In2Ga3AlN6 [P3m1] / DFT (PBEsol) / wavenumber of the lowest-lying optical phonon at the Brillouin zone centre (negative if imaginary) 57.08 cm-1
cubic perovskite rubidium tantalate / LDA (VWN) / calculated Eg 1.99 eV
Hf3GeSn2 [P3m1, #156], constrained to the Pb3GeSn2 lattice / PET-OMAD-S (machine-learned potential) (remark: doubtful: a control may not isolate what it is meant to, or may not be quite as described) / wavenumber of the lowest-lying optical phonon at the Brillouin zone centre (negative if imaginary) 10.45 cm-1
HfNi2P2 [P-3m1] / WC / ΔEf -0.92 eV atom⁻¹
2H-CuScO2 / DD-r²SCANH / calculated Eg 4.10 eV [measured: CuScO2 (phase not stated): optical gap = 3.3 eV]
Ga2Li2SeTe3 [C2, #5] / r2SCAN meta-GGA / ΔEf -0.82 eV atom⁻¹
Ga2InAl2As5 [Cm, #8], (010)-plane biaxial strain: +2.4% / PET-OMAD-S+D3(BJ) (machine-learned potential) (remark: without LO-TO splitting) / highest Γ-point phonon frequency 349 cm-1
In2ZnLaAl [I4mm, #107] / SevenNet-0 (machine-learned potential) / incompressibility 54 GPa
thortveitite-type scandium disilicate / DFT (PBEsol) (remark: doubtful: two programs disagree under PBEsol) / κl,avg (300 K) 8.681 W m-1 K-1 / average κL at 300 K (isotopically pure) 8.693 W m-1 K-1 [measured: thermal conductivity = 9.3 W/(m K) (polycrystal, 295 K, steady-state thermoreflectance)]
Pt2SSe3 [Cm, #8], pressurized to 6 GPa / r²SCAN+D3(BJ) / wavenumber of the lowest-lying optical phonon at the Brillouin zone centre (negative if imaginary) 99.49 cm-1
Cu4AuHf [F-43m, #216], (001)-plane biaxial strain: +1% / HSE06 hybrid DFT / wavenumber of the lowest-lying optical phonon at the Brillouin zone centre (negative if imaginary) 91.85 cm-1
α-VBiPbO5, -0.5% uniaxial strain parallel to [001] / DFT-LDA / calculated Eg 2.74 eV
NiYSi [P6_3/mmc, #194] / r2SCAN meta-GGA / ΔEf -0.83 eV atom⁻¹
ZnMg2O3 [Cc, #9], (001)-plane biaxial strain: +2.4%, cell clamped out of plane / HSE06 hybrid DFT / calculated Eg 3.88 eV
Sn3Si6C [Imm2, #44], pressurized to 1 GPa / r2SCAN meta-GGA / wavenumber of the lowest-lying optical phonon at the Brillouin zone centre (negative if imaginary) 58.01 cm-1
InAl2Y6Li3 [Immm, #71] / r2SCAN meta-GGA (remark: without LO-TO splitting) / highest Γ-point phonon frequency 326 cm-1